{"formula": "W2AgPt", "sg": "Pmm2", "xc": "PET-OMAD-S (machine-learned potential)", "incompressibility [GPa]": 260}
{"formula": "dolomite MgCaC2O6", "sg": "R-3, No. 148", "case": "-3% biaxial strain parallel to (0001)", "xc": "DFT-PBEsol", "lattice parameter a [Å]": 4.674, "unit-cell edge length c [Å]": 16.41, "mass per unit volume [g/cc]": 2.958, "mean NN distance [Å]": 1.470, "shortest Mg nearest-neighbour distance [Å]": 2.052, "maximum distance from Mg to its first-shell neighbors [Å]": 2.052, "expt.": "unstrained MgCaC2O6 (dolomite, R-3): a = 4.806, c = 16.006 Å, density 2.86 g/cm³ (298 K, specific gravity)"}
{"formula": "rock-salt strontium telluride", "sg": "Fm-3m, No. 225", "case": "pressurized to 2 GPa", "xc": "DFT-PBEsol", "lattice parameter a [Å]": 6.504, "mass per unit volume [g/cc]": 5.196, "mean NN distance [Å]": 3.252, "shortest Sr nearest-neighbour distance [Å]": 3.252, "maximum distance from Sr to its first-shell neighbors [Å]": 3.252, "volumetric change [%]": -4.922, "expt.": "SrTe (rock-salt (B1), Fm-3m) at ambient pressure: a = 6.659 Å; SrTe (rock-salt, Fm-3m) at ambient pressure: density 4.83 g/cm³"}
{"formula": "cubic Sr4SeS3", "sg": "Pm-3m, No. 221", "xc": "DFT-PBEsol", "formation energy per atom [eV per atom]": -2.15}
{"formula": "tetragonal MoGeSi", "sg": "I4mm, No. 107", "xc": "PET-OMAD-S (machine-learned potential)", "G_VRH [GPa]": 141.8, "E_VRH [GPa]": 339.2, "C11 [GPa]": 338.9, "C12 [GPa]": 109.5, "C13 [GPa]": 91.73, "C33 [GPa]": 412.1}
{"formula": "trigonal AlGaScN3", "sg": "P3m1, No. 156", "xc": "DFT-PBEsol", "Debye temperature derived from elastic moduli [K]": 807.1}
{"formula": "trigonal Zn2STe", "sg": "P3m1, No. 156", "case": "pressurized to 2 GPa", "xc": "DFT-r2SCAN", "hole eff. mass (directional harmonic avg.) [m₀]": 0.304}
{"formula": "GaSb (gallium antimonide)", "case": "+1.5% biaxial strain parallel to (110)", "xc": "DFT-PBEsol", "G_VRH [GPa]": 30.68, "E_VRH [GPa]": 75.72, "strain energy per atom [meV/atom]": 3.751, "average in-plane stress (σxx + σyy)/2 (tensile > 0) [GPa]": 1.530, "ν (Hill average)": 0.234, "longitudinal wave speed cL in a polycrystal [km/s]": 4.019, "expt.": "unstrained GaSb (F-43m): shear modulus 34.2 GPa (isotropic average of measured elastic constants), longitudinal speed of sound 4.3 km/s; unstrained GaSb (sphalerite, F-43m): Young's modulus 76 GPa, Poisson's ratio 0.3"}
{"formula": "trigonal Sn2CuAg", "sg": "P-3m1, No. 164", "xc": "PET-OMat-S (machine-learned potential)", "average volume per atom [Å^3/atom]": 21.8}
{"formula": "tetragonal K2PtBr4 (potassium tetrabromoplatinate(II))", "sg": "P4/mmm, No. 123", "case": "+2% biaxial strain parallel to (001)", "xc": "LAK", "calculated band gap [eV]": 1.61}
{"formula": "CuAu-type GaInP2", "xc": "HSE03", "calculated lowest direct band-gap energy E_dir [eV]": 1.674, "expt.": "Ga0.5In0.5P (alloy, F-43m): band gap 1.98 eV"}
{"formula": "tetragonal AlNaSi", "sg": "P4/nmm, No. 129", "case": "pressurized to 4 GPa", "xc": "DFT-PBEsol", "C33 [GPa]": 98.58, "C44 [GPa]": 25.75, "ν (Hill average)": 0.323, "longitudinal wave speed cL in a polycrystal [km/s]": 6.354, "shear sound speed (polycrystalline) [km/s]": 3.251, "Debye temperature derived from elastic moduli [K]": 406.9, "expt.": "AlNaSi (tetragonal anti-PbFCl type, P4/nmm) at ambient pressure: Debye temperature 385 K (calorimetric, low-temperature heat capacity)"}
{"formula": "zinc-blende SiGe", "sg": "F-43m", "case": "at 1.5 GPa", "xc": "PET-OMat-S (machine-learned potential)", "average volume per atom [Å^3/atom]": 21.5}
{"formula": "CsK2La3S6", "sg": "C2/m", "xc": "DFT-PBEsol", "average distance between K and its 6 nearest neighbours [Å]": 3.322, "average distance between Cs and its 6 nearest neighbours [Å]": 3.367}
{"formula": "monoclinic Ca6As2PI3", "sg": "C2/m, No. 12", "xc": "DFT (LDA)", "remark": "doubtful: it includes the strain energy of another functional's geometry", "mixing energy relative to Ca2PI and Ca2AsI in the R-3m structure [meV/atom]": 0.494}
{"formula": "fcc lanthanum", "sg": "Fm-3m, No. 225", "xc": "DFT-r2SCAN", "incompressibility [GPa]": 23, "expt.": "bulk modulus 24.8 GPa (fcc)"}